Calculated properties

Calculations on the (11-1) surface of SrAs2 [P21/c] with r²SCAN+rVV10 yield a surface formation energy of 0.70 J/m2.

Calculations on hexagonal ErHgGa [P6$_3$mc] with r2SCAN yield a compression modulus of 84 GPa.

With Boltzmann equation in PET-MAD, on a structure that the potential relaxed and DFT didn't, we obtain for Cu2GaAlSe4 [P-4m2] (temperature: 300) an average lattice thermal conductivity at 300 K from the Boltzmann transport equation with a machine-learned potential of 6.53 W/m·K, a largest eigenvalue of the κ$_l$ tensor at 300 K (MLIP + BTE) of 7.03 W/m·K, a lowest directional lattice thermal conductivity at 300 K from the Boltzmann transport equation with a machine-learning interatomic potential of 5.53 W/m·K, a κ$_{ph}$ anisotropy ratio (max/min, 300 K, MLFF + BTE) of 1.27, a MLIP-BTE average κ$_{lat}$ at 300 K with no isotope scattering of 6.62 W/m·K and an average phonon linewidth as a percentage of frequency at 300 K from a BTE calculation with a machine learning potential (MLP) of 2.06 %.

With MPB, on r²SCAN+rVV10 with the gap of HSE06, we obtain for Pt5Hf4SnS20 [C2/m] a minimum pitch between two waveguides at 1310 nm of 924 nm.

With HSE06 with spin-orbit coupling where it matters, averaged at 300 K, we obtain for monoclinic ZrTe$_2$Br$_5$ [C2/m] a HSE06 mean hole effective mass m$_h$* of 2.03 m0.

With r2SCAN, we obtain for β′-MgAg a mean atomic volume of 18.0 A^3/atom. In the lab, MgAg (Pm-3m) shows a volume of 18.16 Å³/atom (diffraction).

Calculations on orthorhombic BaGa$_2$O$_4$ [Pna2$_1$] with r²SCANh yield a formation energy of -2.47 eV atom⁻¹.

Calculations on rutile CrO$_2$ [P4$_2$/mnm] with r2SCAN yield a maximum on-site magnetic moment of 1.83 Bohr magnetons, a net magnetization of 0.82 T, a modulus of the electron spin polarization P(E$_F$) of 100 % and an energy gain of the FM state over the most stable alternative spin configuration of 50 meV per magnetic atom. Experimentally, it has a saturation magnetisation of 0.628 T (approximate value).

Calculations on a (1-10)-oriented GePO3N surface [P1, no. 1] with r2SCAN (remark: may be polar) yield a surface formation energy of 1.41 J/m2.

With r2SCAN, we obtain for the monoclinic AgGeSbS$_3$(101) surface [P2$_1$/c] a surface formation energy of 0.19 J/m2.

With PBEsol, we obtain for the (100) surface of BaAg8 [Cmcm] a surface formation energy of 0.84 J/m2.

Calculations on monoclinic AuSi$_2$P$_3$ [Cc] with r²SCAN+rVV10 yield a formation energy of -0.17 eV atom⁻¹.

With HSE06, on the structure from r²SCAN+U, of the electrons alone, at long wavelengths, we obtain for trigonal CaMn(CO$_3$)$_2$ [P$\bar{3}$] a birefringence Δn of 0.148 and an optical index n of 1.621. In the lab, CaMn(CO3)2 (kutnahorite, R-3) shows a size of the birefringence of 0.19 (at 589 nm). In the lab, CaMn(CO3)2 (kutnohorite, R-3) shows a refractive index of 1.535 (at 589 nm, along c).

Calculations on the gamma′-Cu$_3$Al(121) surface with r2SCAN yield a workfunction of 4.77 eV.

Calculations on orthorhombic TlAl$_2$As$_3$ [Cmc2$_1$] (wavelength: 630, thickness: 600, diameter: 10, bias: 0.5, gap: HSE06, bands: semilocal) with a photodiode's simulation (drift-diffusion, with HSE06's gap and AMSET on r²SCAN's bands) yield a bandwidth (BW) as a photodiode of 25.19 GHz, a QE at 630 nm of 89 %, a bandwidth-efficiency product (BEP) of 22.44 GHz and a saturation current density J$_{sat}$ of 5574.0 A/cm².

With r²SCAN+rVV10, we obtain for NdClF2 [R-3m, no. 166] a largest eigenvalue of κ$_{lat}$ (r2SCAN, phonon BTE, T = 300 K) of 2.74 W/m·K.